Compound, Symmetry, System, Functional, Remark, Result, measured
NbO₄V, Cmmm, +0.75% biaxial strain in the (001) plane, MACE-MPA-0 (machine-learned potential), not the ground state, strain energy per atom 1.006 meV/atom; mean in-plane stress (negative in compression) 1.824 GPa, -
Al₂Zn, P-3m1, -, DFT-PBE, "doubtful: the k-mesh, or the interpolation on it, may be too coarse", lowest zone-center optical phonon frequency (negative if imaginary) 87.02 1/cm, -
Co₂Fe₃, Fmmm, "+2.25% biaxial strain in the (001) plane, other dimensions held", EAM (force field), -, strain energy per atom 14.51 meV/atom; mean in-plane stress (negative in compression) 8.512 GPa, -
tetragonal WSi2, I4/mmm, -3.6% biaxial strain in the (001) plane, DFT-PBEsol, -, mean atomic volume 12.6 Å^3/atom, unstrained WSi2 (I4/mmm): volume = 13.48 Å³/atom (diffraction)
rhombohedral perovskite LAO, -, +3% biaxial strain in the (11-20) plane, HSE06@PBE, -, calculated Eg^dir 5.145 eV, "unstrained LaAlO3 (perovskite, R-3c): band gap = 5.6 eV"
Al₅As₂P₃, R3m, -, DFT-PBEsol, -, mean atomic volume 21.4 Å^3/atom, -
MgS₂Se₂Zn₃, Amm2, -, revPBE, doubtful: it includes the strain energy of another functional's geometry, formation energy -0.84 eV/atom, -
AlInMnNi, P4/mmm, "+3% biaxial strain in the (001) plane, other dimensions held", DFT-PBE, -, net magnetization 0.76 Bohr magnetons per atom, -